Calculated properties

Compound	Symmetry	Case	Method	Vacuum work function [eV]	measured
SrAl₄ (001) surface	I4/mmm, No. 139	-	r2SCAN+rVV10	3.18	SrAl4 (body-centred tetragonal, I4/mmm): work function = 3.05 eV (film, (001) face, UPS secondary electron cutoff)
WNi₃ (011) surface	Pmmn, No. 59	without spin polarization	r2SCAN	5.05	-
Ti₄BeN₂ (130) surface	Cmcm, No. 63	-	r2SCAN	3.84	-
Zr4BN2	C2/m	(31-1) surface	r2SCAN	3.45	-
Hf₅TaGe₄ (110) surface	P4/m, No. 83	-	r2SCAN	4.29	-
La₃Al₂Sn₂ (001) surface	Immm, No. 71	-	r2SCAN	2.18	-
BaMg₂Au₃ (130) surface	Cmcm, No. 63	-	r2SCAN	3.22	-
ScPtSi (100) surface	Pnma, No. 62	-	r2SCAN	2.78	-
Sc₂Au₂Tl (211) surface	P4/mbm, No. 127	-	r2SCAN+rVV10	3.87	-
WMo (221) surface	Fd3̄m, No. 227	-	r2SCAN	4.19	-
Cu₂HfSn (101̄3) surface	P6₃/mmc, No. 194	-	r2SCAN	4.24	-
Hf₂Pd₂In (211) surface	P4/mbm, No. 127	-	r2SCAN	4.11	-
Ti₂Ni₂Ga (112) surface	P4₂/mnm, No. 136	without spin polarization	r2SCAN	4.05	-
PtSi₂ (101) surface	Pnnm, No. 58	-	r2SCAN	4.70	-
ZrFeP	Pnma	(210) surface, no spin	PBEsol	4.06	-
TiAuAl	P63/mmc	(0001) surface	r2SCAN+rVV10	3.65	-
Hf₄ZrN₅ (100) surface	I4/m, No. 87	-	r2SCAN	2.44	-
CeMg₂Rh (010) surface	Cmcm, No. 63	-	r2SCAN	3.11	-
AlZr₃N₄ (110) surface	Pm3̄m, No. 221	-	r2SCAN+rVV10	2.62	-
Fe4Co5	I4/mmm	(301) surface	r2SCAN	4.86	-
SrMg₅Ge₂ (121) surface	Immm, No. 71	-	LDA	3.79	-
TaB	Cmcm	(150) surface	r2SCAN+rVV10	4.71	TaB (Cmcm): work function = 2.9 eV
TaRuP (012) surface	Pnma, No. 62	-	r2SCAN	4.30	-
Ca₂Pt₂Ge (111̄) surface	C2/c, No. 15	-	r2SCAN	3.06	-